HfPb2GeO8 (Immm)
functional: HSE06
calculated minimum vertical band gap: 1.849 eV

CaZr2TeO8 (Cmmm), under biaxial strain of +1.5% in the (001) plane
functional: HSEsol
calculated minimum vertical band gap: 4.332 eV
E_strain: 5.897 meV per atom
average in-plane stress (σ_xx + σ_yy)/2 (tensile > 0): 4.953 GPa

ordered AlP0.75As0.25 (R3m), 4 GPa
functional: rMGGAC
calculated energy gap: 2.0 eV

TiGe2C3 (P63mc)
functional: PET-MAD-S 1.6+D3(BJ) (machine-learned potential)
remark: without LO-TO splitting
highest optical phonon frequency at Γ: 743 cm-1

Sc2Zr2CoNiZn2 (I4mm), 2 GPa
functional: PBEsol
remark: doubtful: the average over energy may be far from the value at the Fermi level itself, and can even change the other way
DOS within ~0.2 eV of E_F: 0.831 states/eV per atom

intermetallic Hf2WNi (P4/mmm)
functional: PBEsol
compression modulus: 171 GPa

strontium indium arsenide SrInAs (P3m1)
functional: PET-OMat-S (machine-learned potential)
modulus of rigidity (Hill average): 20.59 GPa
aggregate Young's modulus Y (VRH): 51.76 GPa
C11: 66.70 GPa
C12: 20.02 GPa
C13: 24.72 GPa
C33: 48.67 GPa

cesium thallium indium iodide CsTlIn2I4 (P2/m)
functional: r²SCAN
remark: doubtful
conduction-band effective mass: 0.36 m₀

ordered Cd0.5Zn0.5S (P3m1)
functional: WC
ΔE_f: -0.7 eV per atom

Li4CuNI2 (Immm)
functional: HSE06
remark: without LO-TO splitting
highest optical phonon frequency at Γ: 614 cm-1

yttrium aluminum nitride Y3AlN4 (R3m)
functional: r²SCAN
lowest Γ-point phonon frequency excluding acoustic modes (imaginary reported as negative): 50.07 cm-1

ordered Ga0.5Al0.5BN2 (Pm)
functional: PET-OMAD-S (machine-learned potential)
elastic Debye temperature θ_D: 1018 K

gallium (R-3m)
functional: r²SCAN
atomic volume: 22 Å³ per atom
measured: Ga (Cmcm): volume 18.63 Å³/atom (220 K, diffraction)

CaHgI2 (R-3m)
functional: AM05
calculated minimum vertical band gap: 3.362 eV

ordered GaTe0.5S0.5 (R3m)
functional: PET-OMat-S+D3(BJ) (machine-learned potential)
C44: 7.35 GPa
Poisson's ratio (Voigt–Reuss–Hill average): 0.263

intermetallic TiAgCu4 (F-43m)
functional: HSE06
DOS within ~0.2 eV of E_F: 0.475 states/eV per atom

ordered ZnSiP1.5As0.5 (C2)
functional: r²SCAN
static ε_r: 12

In7P3AsSb3 (R3m)
functional: PBEsol
remark: metallic, and in good metals electrons carry most of the heat; the lattice part leaves out scattering by electrons, so may be too high
lowest Γ-point phonon frequency excluding acoustic modes (imaginary reported as negative): 21.78 cm-1
mean phonon thermal conductivity κ_ph at a temperature of 300 K: 7.082 W/(m K)
κ_lat ⊥ c at 300 K: 8.000 W/(m K)
lattice thermal conductivity parallel to c (300 K): 5.247 W/(m K)
directionally averaged lattice thermal conductivity at 300 K without isotope scattering: 7.104 W/(m K)

Cd2SeO (Cm)
functional: r²SCAN
ΔE_f: -0.9 eV per atom

PbSi2Ge3 (P3m1)
functional: MS-B86bl
DOS within ~0.4 eV of E_F: 0.206 states/eV per atom

ordered AgGa0.5In0.5O2 (P-3m1)
functional: r²SCAN
ΔE_f: -1.3 eV per atom

strontium ruthenium rhodium silicide Sr2RuRhSi2 (P-4m2)
functional: PET-MAD-S 1.6 (machine-learned potential)
ΔE_f: -0.8 eV per atom

intermetallic Mg2PtZn3 (R-3m)
functional: r²SCAN
lowest Γ-point phonon frequency excluding acoustic modes (imaginary reported as negative): 75.85 cm-1

CaSF (C2/m)
functional: HSE06
ρ_calc: 2.825 g/cm3
nearest-neighbor distance averaged over all atoms: 2.262 Å
lattice constant a: 5.419 Å
cell parameter along the b axis: 5.419 Å
c lattice constant: 7.781 Å
angle between the a and c axes of the conventional cell: 110.3 °